NaCu3TiSe4 (space group P-43m) by DFT (PBE) => lattice parameter along the a axis 5.919 Å, crystal density 4.624 g/cm³, average nearest-neighbor distance ⟨dNN⟩ 2.470 Å, mean separation ⟨d⟩ between copper and its 4 closest neighbors 2.511 Å
iron monoboride (space group Cmcm) by DFT (PBE) => lattice parameter along the a axis 2.892 Å, unit cell dimension b 7.527 Å, cell length c 2.947 Å, crystal density 6.902 g/cm³, average nearest-neighbor distance ⟨dNN⟩ 1.971 Å, minimum interatomic distance 1.805 Å; vs measured: a = 2.951, b = 7.564, c = 2.953 Å (powder, X-ray diffraction, on the paper's own axes); FeB (Pnma): density 6.75 g/cm³
Zn6S5Se (space group P3m1) by DFT (PBEsol) => lattice parameter along the a axis 3.817 Å, cell length c 18.75 Å
YGaN2 (space group P-4m2), Sc-for-Y substitution (ScY), 1 in 8 by DFT (PBEsol) => lattice parameter along the a axis 3.438 Å, cell length c 4.813 Å, avg. dopant–NN distance (4 neighbors) 2.084 Å, volume change per atom -1.476 %
In2AlN3 (space group P3m1), C-for-N substitution (CN) (site 6 of 6), 1 in 18 by DFT (r2SCAN) => lattice parameter along the a axis 3.410 Å, cell length c 16.55 Å, avg. dopant–NN distance (4 neighbors) 2.092 Å, volume change per atom 0.308 %
SbFeSe3 (space group R3) by DFT (PBEsol) => lattice parameter along the a axis 6.733 Å, cell length c 16.92 Å
CsO2 (space group I4/mmm), S substituting for O, under -2% of biaxial strain in the (001) plane, 1 in 16 by DFT (PBEsol) => lattice parameter along the a axis 4.237 Å, cell length c 7.324 Å, mean dopant–nearest-neighbour distance 1.550 Å, volume change per atom 2.292 %
Y2ScInN4 (space group R3m), C substituting for N (next to 3 In and 3 Y), 25% C by DFT (PBEsol) => lattice parameter along the a axis 3.365 Å, cell length c 32.91 Å, avg. dopant–NN distance (6 neighbors) 2.419 Å, volume change per atom 2.882 %
2H-SnS2 (space group P-3m1), P substituting for S, under +1.6% of biaxial strain in the (0001) plane, 1 in 18 by PBE+D3(BJ) => lattice parameter along the a axis 3.728 Å, cell length c 5.514 Å, avg. dopant–NN distance (3 neighbors) 2.606 Å, volume change per atom -3.535 %
2H-molybdenum disulfide, Fe-for-Mo substitution (FeMo), 1 in 8 by PBE+D3(BJ) => lattice parameter along the a axis 3.146 Å, cell length c 12.01 Å, avg. dopant–NN distance (6 neighbors) 2.323 Å, volume change per atom -0.598 %
ordered In0.25Ga0.75N (space group Cm) by DFT (PBEsol) => lattice parameter along the a axis 12.06 Å, unit cell dimension b 3.263 Å, cell length c 5.674 Å, crystal density 6.391 g/cm³, average nearest-neighbor distance ⟨dNN⟩ 1.967 Å, mean separation ⟨d⟩ between indium and its 4 closest neighbors 2.106 Å
Ti2CO (space group R-3m) by DFT (PBEsol) => lattice parameter along the a axis 3.004 Å, cell length c 15.02 Å
BiSbSTe2 (space group R3m) by PBE+D3(BJ) => lattice parameter along the a axis 4.191 Å, cell length c 28.86 Å, crystal density 7.012 g/cm³, average nearest-neighbor distance ⟨dNN⟩ 2.923 Å, average interlayer spacing 9.620 Å
ordered Ta0.5Nb0.5P (space group Imm2), Si-for-P substitution (SiP) (site 3 of 6), 16.7% Si by DFT (PBE) => lattice parameter along the a axis 3.370 Å, unit cell dimension b 3.336 Å, cell length c 34.38 Å, avg. dopant–NN distance (6 neighbors) 2.586 Å, volume change per atom 1.069 %
cristobalite-type boron phosphate, Si-for-B substitution (SiB), 1 in 8 by DFT (r2SCAN) => lattice parameter along the a axis 4.433 Å, cell length c 6.730 Å, avg. dopant–NN distance (4 neighbors) 1.658 Å, volume change per atom 4.733 %
TaNb2VO10 (space group Pm) by DFT (LDA) => lattice parameter along the a axis 3.881 Å, unit cell dimension b 3.744 Å, angle between the a and c axes of the conventional cell 90.09 deg